DFT results

We ran r²SCAN+rVV10 on a sheet of CoFCl (space group P21/m) (1 layer) and found that its formation enthalpy is -1.58 eV/atom.
When CIn₂La₆N (space group Fm3̄m) is calculated with LAK, the near-Fermi-level density of states (DOS, window half-width ≈ 0.4 eV) is 0.458 states/eV per atom and the enthalpy of mixing ΔH_mix from the Pm3̄m end members La₃InN and La₃InC is -8.635 meV atom⁻¹.
When a neutral Pt-on-Ga antisite (site 1 of 3) in Y2RuPt3Ga4 (space group P-4m2) (30-atom cell, from the pure elements) is calculated with r²SCAN (remark: doubtful: it includes the strain energy of another functional's geometry), the formation energy is 0.66 eV.
When Br₆KNaTe (space group P312) is calculated with r²SCAN, the computed E_gap is 2.84 eV.
We ran HSE on Pb substituting for Ag (11-fold site) in La2Ag3Cu2 (space group C2/m) (1 in 12) and found that its substitution energy E_sub is -0.38 eV.
We ran DD-RSH-CAM on the point defect Cd_Ge in stannite Cu₂GeS₄Zn (1 out of 4) (remark: doubtful) and found that its total spin magnetic moment of the cell is 0.250 μB and its maximum atom-resolved spin moment is 0.022 μB.
We ran GGA-PBEsol on a (100)-oriented surface of Ag₇Cu₂ (space group C2/m) (4.3 Å slab) (remark: doubtful) and found that its near-Fermi-level density of states (DOS, window half-width ≈ 0.2 eV) is 0.341 states/eV per atom.
We ran GGA-PBEsol on a (112̄0)-oriented surface of AlCoNiPt (space group R3m) (6.7 Å slab) and found that its surface energy is 1.90 J/m2.
When the (100) surface of KAuBr3 (space group C2/m) (10.8 Å film) is calculated with r²SCAN, the ionization energy is 5.79 eV.
We ran r²SCAN+D3(BJ) on ordered AgBr₀.₅Cl₁.₅ (space group Pm) and found that its near-Fermi-level density of states (DOS, window half-width ≈ 0.2 eV) is 0.778 states/eV per atom.
We ran HSE12s on a (101)-oriented surface of AgSr₂ (space group I4/mcm) (15.8 Å slab) and found that its work function Φ is 2.56 eV.
We ran r²SCAN on MgBe2N2 (space group P-3m1) and found that its formation enthalpy is -1.21 eV/atom.
When TiAu (Pm-3m) is measured, the volume is 17.23 Å³/atom (diffraction). When B19 TiAu (space group Pmma) is calculated with MACE-MPA-0 (machine-learned potential), the volume per atom is 17.0 Å3/atom.
We ran mBEEF on the (0001) surface of Y2Pt6Si (space group R-3m) (5.8 Å film) (remark: doubtful: it includes the strain energy of another functional's geometry) and found that its surface energy is 0.94 J/m2.
When Cu₃Ge₂NiSi₂Sr₄ (space group Fmm2) is calculated with r²SCAN, the formation enthalpy is -0.40 eV/atom.
We ran PBEsol+SOC on the point defect V_In⁰ in In₂N₃Sc (space group Immm) (30 atoms per supercell) (remark: doubtful: the moment doesn't fit the electron count, so bands are partly filled on this k-mesh) and found that its total spin magnetic moment of the cell is 1.641 μB, its maximum atom-resolved spin moment is 0.166 μB and its maximum on-site orbital magnetic moment (absolute value) is 0.001 μB.